{"compound": "tetragonal silver magnesium gallium telluride (AgMg2GaTe4)", "space_group": "I-42m", "method": "an optimally tuned hybrid with spin-orbit coupling", "calculated energy band gap [eV]": 2.46}
{"compound": "monoclinic Cu3 Na1 O32 W8 Y4", "space_group": "C2", "method": "HSE06 hybrid DFT", "calculated energy band gap [eV]": 2.53}
{"compound": "tetragonal titanium tin oxide (Ti2Sn3O10)", "space_group": "P-42_1m", "method": "HSE06 hybrid DFT", "calculated energy band gap [eV]": 3.37}
{"compound": "orthorhombic rhodium tungsten sulfide (RhW7S16)", "space_group": "Amm2", "system": "NSP calculation", "method": "HSE06+D3", "calculated energy band gap [eV]": 0.00}
{"compound": "monoclinic silver rhodium sulfide (AgRhS2)", "space_group": "P2_1/m", "method": "r²SCANh", "calculated energy band gap [eV]": 1.57}
{"compound": "monoclinic scandium titanium nitride (ScTi5N6)", "space_group": "C2/m", "method": "r2SCAN meta-GGA", "calculated energy band gap [eV]": 0.00}
{"compound": "tetragonal calcium gallium aluminum selenide (CaGaAlSe4)", "space_group": "P4/nbm", "method": "r²SCAN+rVV10", "calculated energy band gap [eV]": 2.71}
{"compound": "monoclinic sodium zinc rhodium oxide (Na2ZnRhO4)", "space_group": "P2/m", "method": "HSE06 hybrid DFT", "calculated energy band gap [eV]": 0.62}
{"compound": "orthorhombic Bi2 S5 Te1", "space_group": "Pbam", "method": "HSE06 with spin-orbit coupling", "calculated energy band gap [eV]": 0.11}
{"compound": "Hf3AuN", "space_group": "Pm-3m", "method": "HSE06 hybrid DFT", "calculated energy band gap [eV]": 0.00}
{"compound": "KMgAs", "space_group": "P4/nmm", "method": "HSE06 hybrid DFT", "calculated energy band gap [eV]": 2.02}
{"compound": "Pb2ZnO2Cl2", "space_group": "C2/m", "method": "HSE06 hybrid DFT", "calculated energy band gap [eV]": 3.53}
{"compound": "zabuyelite (Li2CO3)", "space_group": "C2/c", "method": "GW (G₀W₀@r²SCAN)", "calculated energy band gap [eV]": 9.59, "observed": "optical gap = 7.5 eV (roughly, between 7.1 and 7.6 eV by the onset's assumed shape, at 295 K, by reflection electron energy loss spectroscopy)"}
{"compound": "matlockite-type SrClF", "space_group": "P4/nmm", "method": "r²SCAN+rVV10", "calculated energy band gap [eV]": 6.43}
{"compound": "Ca7Ga3N2", "space_group": "Cmmm", "method": "r²SCAN+rVV10", "calculated energy band gap [eV]": 0.00}
{"compound": "tetragonal Mg5Hf3 intermetallic", "space_group": "P4/mmm", "method": "r2SCAN meta-GGA", "calculated energy band gap [eV]": 0.00}